PET-OMat-S (machine-learned potential) gives TiTaAl6 (No. 12) a cell volume per atom of 15.9 Å3/atom.

LDA predicts that CoTeBr (No. 156) has a cell volume per atom of 21.7 Å3/atom.

HSE06+D3 predicts that La2SnBr2 (No. 166) (-2% biaxial strain in the (0001) plane) has a cell volume per atom of 35.5 Å3/atom.

r2SCAN predicts that Co2NiCu (No. 99) has a cell volume per atom of 10.9 Å3/atom.

HSE06+D3(BJ) gives C2H8N4O3 (No. 14) (at 1.5 GPa) a cell volume per atom of 8.0 Å3/atom. When C2H8N4O3 (P21/c) at ambient pressure is measured, the volume is 8.65 Å³/atom (293 K, diffraction).

PET-OMat-S (machine-learned potential) predicts that Mn2HfZr2S8 (C2/m) has a cell volume per atom of 21.7 Å3/atom.

PBEsol gives LaPdSi2 (No. 63) (+1.5% biaxial strain in the (001) plane) a cell volume per atom of 19.5 Å3/atom.

r2SCAN gives Ba2TiTaO6 (Fm-3m) (at 3 GPa) a cell volume per atom of 13.1 Å3/atom.

r2SCAN+D3(BJ) predicts that WMo2NbSe8 (P3m1) has a cell volume per atom of 20.9 Å3/atom.

HSE06 predicts that Pt2Ni3Pb4 (No. 156) (-2.25% biaxial strain in the (0001) plane) has a cell volume per atom of 18.3 Å3/atom.

MACE-MPA-0 (machine-learned potential) gives Y3PtCd2 (P-3m1) a cell volume per atom of 24.4 Å3/atom.

r2SCAN predicts that PdNiSn (No. 189) has a cell volume per atom of 15.6 Å3/atom.

MACE-MPA-0 (machine-learned potential) predicts that In4NPSb2 (No. 160) (-3% biaxial strain in the (0001) plane) has a cell volume per atom of 27.1 Å3/atom.

PBEsol predicts that CuAgGa4As2Te4 (No. 21) has a cell volume per atom of 26.4 Å3/atom.

PBEsol predicts that YbAu2 (No. 227) has a cell volume per atom of 19.8 Å3/atom. As measured, YbAu2 (I4/mmm) has a volume of 19.54 Å³/atom (diffraction).

r2SCAN gives ScKSnS4 (No. 74) a cell volume per atom of 25.9 Å3/atom.

PBEsol predicts that Nb6MoRu (No. 139) has a cell volume per atom of 16.6 Å3/atom.

HSE06 predicts that ordered AlAs0.8Sb0.2 (No. 82) (+2.25% uniaxial strain along [001]) has a cell volume per atom of 24.2 Å3/atom.

r2SCAN gives molybdenum monophosphide (No. 194) a cell volume per atom of 14.4 Å3/atom. Experiment gives MoP (P-6m2) a volume of 14.35 Å³/atom (diffraction).

PBEsol predicts that TiAl6 (No. 12) has a cell volume per atom of 16.2 Å3/atom.

HSE06 gives Mg3Cu4Ga (No. 139) a cell volume per atom of 14.9 Å3/atom.

PET-MAD-S 1.6 (machine-learned potential) gives Hf8Zn (No. 139) (at 3 GPa) a cell volume per atom of 20.6 Å3/atom.

PBEsol predicts that cadmium(II) oxide (No. 194) has a cell volume per atom of 13.0 Å3/atom. When CdO (Fm-3m) is measured, the volume is 12.95 Å³/atom (diffraction).

r2SCAN+rVV10 predicts that PdSeBr (No. 12) has a cell volume per atom of 24.2 Å3/atom.

MS-B86bl predicts that SrPdAgAsSb (No. 129) has a cell volume per atom of 23.0 Å3/atom.

CHGNet 0.3.0 (machine-learned potential) predicts that GeCN2 (No. 194) has a cell volume per atom of 14.2 Å3/atom.

PET-OMAD-S (machine-learned potential) predicts that KTlCa2Br6 (R3) has a cell volume per atom of 33.9 Å3/atom.

PBEsol predicts that MgZn5SiO8 (Immm) has a cell volume per atom of 10.0 Å3/atom.

r2SCAN+D3(BJ) predicts that Ga4Se3S (Pm) has a cell volume per atom of 23.8 Å3/atom.

PBEsol predicts that HfTi2V2N5 (No. 160) has a cell volume per atom of 9.4 Å3/atom.

PBEsol predicts that TbMnSb2 (No. 129) has a cell volume per atom of 22.3 Å3/atom.

TM gives FrKScAgCl6 (No. 216) a cell volume per atom of 27.6 Å3/atom.